We ran DFT-PBE on a 2D slab of InBCO and found that its min. optical phonon freq. at Γ (imag. as negative) is 84.71 cm⁻¹. When Pb5CdSe6 [C2/m] is calculated with SevenNet-0 (machine-learned potential) (remark: without LO-TO splitting), the highest-frequency Γ mode without LO–TO splitting is 145 cm⁻¹. When a sheet of SnSSe (-0.8% biaxial strain in its plane) is calculated with DFT-PBE, the electron effective mass is 0.34 mₑ. When SrSe [Fm-3m] is calculated with DFT-PBEsol, the orientationally averaged effective hole mass (harmonic average) is 0.394 mₑ. When In2Ga2PSb3 [R3m] is calculated with DFT-r2SCAN, the volume is 29.8 A^3/atom. We ran PET-MAD-S 1.6 (machine-learned potential) on ordered Ga0.5In0.5N [P4/mmm] and found that its volume is 11.1 A^3/atom. When B6N5As [P-6m2] is calculated with GFN1-xTB (tight binding) (remark: doubtful: it relaxed to a cell whose proportions differ from the given one's by over 8%), the polycrystalline shear modulus in the Voigt-Reuss-Hill approximation is 40.87 GPa, the Young's modulus E in the Hill approximation is 111.0 GPa, the elastic stiffness constant C11 is 604.5 GPa, the elastic stiffness constant C12 is 429.9 GPa, the elastic stiffness constant C13 is 11.17 GPa and the elastic stiffness constant C33 is 22.85 GPa. We ran DFT-r2SCAN on hexagonal close-packed lithium and found that its volume is 21.1 A^3/atom. Experimentally, it has a volume of 21.34 Å³/atom (78 K, diffraction). When CaPd2As2 [I4/mmm] (+2% biaxial strain in the (001) plane) is calculated with DFT-PBEsol, the strain perpendicular to the (001) plane is -2.197 %. We ran MACE-MPA-0 (machine-learned potential) on Mg4CdPdAs4 [Pm] and found that its volume is 21.1 A^3/atom. When a sheet of GeSb2Te4 (+4% uniaxial strain along a shortest lattice vector) is calculated with DFT-HSE06 (remark: doubtful: the step to a band edge, which was taken from another method's bands, may not hold here), the computed band gap is 0.28 eV. When ordered AlSb0.5As0.5 [R3m] (-2.4% biaxial strain in the (0001) plane, other dimensions held) is calculated with DFT-PBE, the computed band gap is 0.51 eV. We ran DFT-PBEsol on HgAsSe2 [R-3m] and found that its elastic stiffness constant C44 is -4.80 GPa. We ran PBE0 on InTl2SbS4 [P-42m] (remark: doubtful: it includes the strain energy of another functional's geometry) and found that its configurational energy (I-42m ordering taken as zero) is 0.334 meV/atom. When lithium manganese(III) oxide [P-1] (-1.5% biaxial strain in the (001) plane) is calculated with DFT-HSE06, the largest local spin magnetic moment μ_spin is 3.701 Bohr magnetons. Measurements on LiMnO2 (Pmmn) find an ordered moment of 3.69 μB (for Mn, at 11 K, by neutron diffraction, on a powder). When AlVN2H [P-6m2] is calculated with DFT-PBE (remark: doubtful: it includes the strain energy of another functional's geometry), the ΔEf is -0.44 eV/atom. When PdCo3RuSi10 [Cm] (at 12 GPa) is calculated with rev-vdW-DF2, the N(E) within ~0.4 eV of EF is 0.238 states/eV per atom. When ordered In0.75Al0.25N [R3m] is calculated with WC, the volume is 14.4 A^3/atom. When ZrSiGe2 [Pmm2] is calculated with MACE-MPA-0 (machine-learned potential), the ΔEf is 0.18 eV/atom. We ran LAK on ordered W0.8Mo0.2 [R-3m] and found that its N(E) within ~0.2 eV of EF is 0.390 states/eV per atom. When MoSnMn2O7 [Cm] (+2% biaxial strain in the (001) plane, other dimensions held) is calculated with DFT (LDA), the computed band gap is 0.37 eV. We ran Stillinger-Weber (force field) on Cd2Zn2S3Se [P3m1] (+3% biaxial strain in the (0001) plane) and found that its volume is 24.0 A^3/atom. We ran SevenNet-l3i5 (machine-learned potential) on zinc tin arsenide [P-4m2] and found that its volume is 26.4 A^3/atom. Experiment gives ZnSnAs2 (I-42d) a volume of 25.04 Å³/atom (diffraction). We ran PET-OMat-S (machine-learned potential) on ZrPbCu2S4 [Pm] and found that its ΔEf is -0.75 eV/atom. We ran DFT-HSE06 on monoclinic zirconia and found that its computed direct band gap is 5.287 eV. As measured, ZrO2 (P21/c) has a smallest direct gap of 5.3 eV (monoclinic, electron energy loss spectroscopy). When ordered Hf0.25Ti0.75Si [Pm] (-0.5% biaxial strain in the (001) plane) is calculated with PET-OMat-S (machine-learned potential), the strain energy is 0.653 meV/atom and the direction-averaged in-plane stress σip (positive for tension) is -1.354 GPa. We ran DFT-PBEsol on SnHfZn2O6 [P2_1/c] (-1.5% biaxial strain in the (010) plane) and found that its electron effective mass is 0.27 mₑ. When tetragonal Tl-2201 (+3% biaxial strain in the (100) plane) is calculated with DFT-PBE, the c-axis lattice parameter is 24.52 angstrom, the mass density is 7.423 g/cm³, the average nearest-neighbor distance ⟨dNN⟩ is 2.145 angstrom, the shortest center-to-vertex distance in the O coordination polyhedron is 1.913 angstrom, the first-shell O bond distance (max.) is 2.074 angstrom and the strain perpendicular to the (100) plane is -1.983 %. Measurements on Tl2Ba2CuO6 (tetragonal Tl-2201, I4/mmm) find a = 3.858, c = 23.206 Å (single crystal, as-grown, non-superconducting, single-crystal X-ray diffraction). Measurements on unstrained Tl2Ba2CuO6 (I4/mmm) find a density of 8.06 g/cm³. When B1 lead sulfide is calculated with DFT-PBE, the volume is 27.5 A^3/atom. Experiment gives it a volume of 25.86 Å³/atom (120 K, diffraction). When Al8Te4Se3S [P3m1] is calculated with PBE+D3(BJ), the electron effective mass is 0.55 mₑ. We ran revTPSS on NiIr2TiSi4 [Pm] (+1.12% shear strain between [100] and [010]) and found that its N(E) within ~0.2 eV of EF is 0.552 states/eV per atom. We ran DFT-HSE06 on a 2D slab of copper(II) fluoride and found that its CBM depth below vacuum is 4.96 eV.